Formula  Space group  System  Functional  Remark  Result  measured
ZnSiO3  R-3c, rhombohedral  -  MACE-MPA-0 (machine-learned potential)  -  bulk modulus 106 GPa  ZnSiO3 (ilmenite): bulk modulus 216 GPa (K' assumed 4, static compression XRD)
VNi5  F-43m, cubic  -  RPA@PBEsol  doubtful: it includes the strain energy of another functional's geometry  formation energy 0.02 eV per atom  -
Al3PAs2  I-4m2, tetragonal  -  M05-2X  -  computed smallest direct gap 4.670 eV  -
Ni4AgIn  Cmmm, orthorhombic  -  PBEsol  -  density of states within about 0.2 eV of the Fermi level 1.273 states/eV per atom; shear modulus (Hill average) 56.77 GPa; Young's modulus (Hill average) 153.4 GPa; Poisson's ratio (Hill average) 0.351; longitudinal speed of sound in a polycrystal 5.001 km/s; transverse speed of sound in a polycrystal 2.398 km/s  -
Ga4PAs2Sb  I-4, tetragonal  -  PBEsol  -  computed smallest direct gap 0.394 eV  -
KRb3Pd2O4  Cm, monoclinic  -  r2SCAN+D3(BJ)  doubtful  hole mass (harmonic mean over directions) 1.860 m_e  -
V3Al  P4/mmm  -  HSE06  without LO-TO splitting  highest zone-center phonon frequency 334 cm⁻¹  -
Cu3VS3Se  R3m  -  GW (G0W0@r2SCAN)  -  computed band gap 1.96 eV  -
rhombohedral Bi  R-3m, rhombohedral  -  PBEsol  -  density of states within about 0.2 eV of the Fermi level 0.114 states/eV per atom; shear modulus (Hill average) 14.59 GPa; Young's modulus (Hill average) 38.93 GPa; elastic constant C11 77.07 GPa; elastic constant C12 30.34 GPa; elastic constant C13 27.30 GPa  shear modulus 12 GPa (cast), Young's modulus 31.7 GPa (in tension), C11 63.7 GPa (single crystal, 295 K), C12 24.9 GPa (single crystal, 295 K), C13 25.4 GPa (4.2 K, ultrasonic pulse echo)
WTi2Al  P4_2/mmc, tetragonal  -  PET-OMAD-S (machine-learned potential)  -  bulk modulus 148 GPa  -
Ti2Zn2Sn  Cmmm  on the lattice of Sc2Zn2Sn  HSE03  -  computed band gap 0.00 eV  -
NiPdZn5  P4/mmm, tetragonal  -  HSE06  -  computed band gap 0.00 eV  -
Hf2ZrPd3Zn6  Imm2, orthorhombic  -  r2SCAN  -  computed band gap 0.00 eV  -
Ta2CSn  R-3m, rhombohedral  -  r2SCAN  -  resistivity times mean free path, ρλ (in the basal plane) 9.969 10⁻¹⁶ Ω m²; resistivity times mean free path, ρλ (along c) 8.151 10⁻¹⁶ Ω m²  -
cubic Cs2NaAlF6  Fm-3m  +2% biaxial strain in the (001) plane  r2SCAN  -  lowest optical phonon at the zone centre (negative if imaginary) 82.74 cm⁻¹  -
InAl2GaO6  Cm  -  SevenNet-0 (machine-learned potential)  -  shear modulus (Hill average) 57.53 GPa; Young's modulus (Hill average) 152.8 GPa; highest zone-centre vibration of the computed cell 726.3 cm⁻¹; energy of mixing from InAl3O6 and InGa3O6 in the Cm structure 7.402 meV/atom; Poisson's ratio (Hill average) 0.328; longitudinal speed of sound in a polycrystal 6.721 km/s  -